Computed values

Task: estimate the SevenNet-l3i5 (machine-learned potential) result for tetragonal Co-Ag-Cu compound Co4AgCu3 in I4/mmm.
Answer: single-crystal elastic constant C44 97.05 GPa and ν_VRH 0.357

Q: What does PET-OMat-S (machine-learned potential) give for trigonal VMnAsSb in P3m1?
A: The single-crystal elastic constant C44 is 90.32 GPa, the ν_VRH is 0.266, the isotropic aggregate V_P is 4.113 km s⁻¹, the transverse sound velocity v_t of the polycrystalline aggregate is 2.323 km s⁻¹ and the Debye temperature (elastic) is 293.0 K.

Task: estimate the SevenNet-0+D3(BJ) (machine-learned potential) result for trigonal Ga2In2SSe3 in P3m1.
Answer: single-crystal elastic constant C44 6.92 GPa

Q: What does MACE-MPA-0 (machine-learned potential) give for trigonal TiNb3C3Si in P3m1?
A: The single-crystal elastic constant C44 is 144.9 GPa, the ν_VRH is 0.273, the isotropic aggregate V_P is 7.660 km s⁻¹, the transverse sound velocity v_t of the polycrystalline aggregate is 4.280 km s⁻¹ and the Debye temperature (elastic) is 612.8 K.

Task: estimate the PBE result for fcc yttrium in Fm-3m.
Answer: single-crystal elastic constant C44 31.30 GPa

In the lab, ZrN (Fm-3m) shows a C44 of 138 GPa (295 K, neutron scattering), a Poisson's ratio of 0.25 and a Debye temperature of 515 K (calorimetric).
Task: estimate the LAK result for rock salt zirconium nitride.
Answer: single-crystal elastic constant C44 119.2 GPa, ν_VRH 0.253, isotropic aggregate V_P 7.967 km s⁻¹, transverse sound velocity v_t of the polycrystalline aggregate 4.583 km s⁻¹ and Debye temperature (elastic) 655.3 K

Task: estimate the PET-MAD-S 1.6 (machine-learned potential) result for trigonal NbSiC2 in P3m1.
Answer: single-crystal elastic constant C44 74.53 GPa, ν_VRH 0.278, isotropic aggregate V_P 8.275 km s⁻¹, transverse sound velocity v_t of the polycrystalline aggregate 4.586 km s⁻¹ and Debye temperature (elastic) 659.4 K

Task: estimate the PET-OMat-S (machine-learned potential) result for tetragonal W-Pt-Ga compound W2PtGa5 in P4/mmm.
Answer: single-crystal elastic constant C44 35.67 GPa

As measured, Pd (Fm-3m) has a C44 of 72 GPa (cubic, single crystal, 298 K, adiabatic).
Task: estimate the r2SCAN result for cubic palladium in Fm-3m.
Answer: single-crystal elastic constant C44 61.64 GPa

Task: estimate the PET-OMAD-S (machine-learned potential) result for YSc2GaN4 in I4/mmm.
Answer: single-crystal elastic constant C44 117.8 GPa, ν_VRH 0.237, isotropic aggregate V_P 7.986 km s⁻¹, transverse sound velocity v_t of the polycrystalline aggregate 4.689 km s⁻¹ and Debye temperature (elastic) 682.5 K

Task: estimate the PET-OMat-S (machine-learned potential) result for rhombohedral tantalum molybdenum nitride (TaMo3N4) in R-3m.
Answer: single-crystal elastic constant C44 132.1 GPa, ν_VRH 0.401, isotropic aggregate V_P 6.190 km s⁻¹, transverse sound velocity v_t of the polycrystalline aggregate 2.520 km s⁻¹ and Debye temperature (elastic) 389.4 K

Task: estimate the SevenNet-0 (machine-learned potential) result for hexagonal hafnium zirconium nitride (HfZrN2) in P-6m2.
Answer: single-crystal elastic constant C44 100.2 GPa, ν_VRH 0.320, isotropic aggregate V_P 6.211 km s⁻¹, transverse sound velocity v_t of the polycrystalline aggregate 3.196 km s⁻¹ and Debye temperature (elastic) 465.7 K

Q: What does PET-MAD-S 1.6 (machine-learned potential) give for Ti3B2Si in P63/mmc?
A: The single-crystal elastic constant C44 is 132.6 GPa.

As measured, unstrained TaC (NaCl type, Fm-3m) has a Debye temperature of 616 K (calorimetric). As measured, unstrained TaC (face centered cubic, Fm-3m) has a Poisson's ratio of 0.24.
Q: What does PBE give for cubic tantalum carbide in Fm-3m (on the lattice of VC)?
A: The single-crystal elastic constant C44 is 236.3 GPa, the ν_VRH is 0.290, the isotropic aggregate V_P is 8.382 km s⁻¹, the transverse sound velocity v_t of the polycrystalline aggregate is 4.559 km s⁻¹ and the Debye temperature (elastic) is 728.4 K.

Q: What does PET-MAD-S 1.6 (machine-learned potential) give for tetragonal Co2NF in P-4m2?
A: The single-crystal elastic constant C44 is 61.90 GPa and the ν_VRH is 0.338.

As measured, unstrained GaP (F-43m) has a Poisson's ratio of 0.31 (single crystal), a longitudinal speed of sound of 6.32 km/s (298 K) and a transverse speed of sound of 3.75 km/s. As measured, unstrained GaP (sphalerite, F-43m) has a Debye temperature of 446 K.
Task: estimate the PET-OMat-S (machine-learned potential) result for hexagonal gallium phosphide in P63mc (on the lattice of InP).
Answer: single-crystal elastic constant C44 31.93 GPa, ν_VRH -0.078, isotropic aggregate V_P 4.470 km s⁻¹, transverse sound velocity v_t of the polycrystalline aggregate 3.273 km s⁻¹ and Debye temperature (elastic) 352.7 K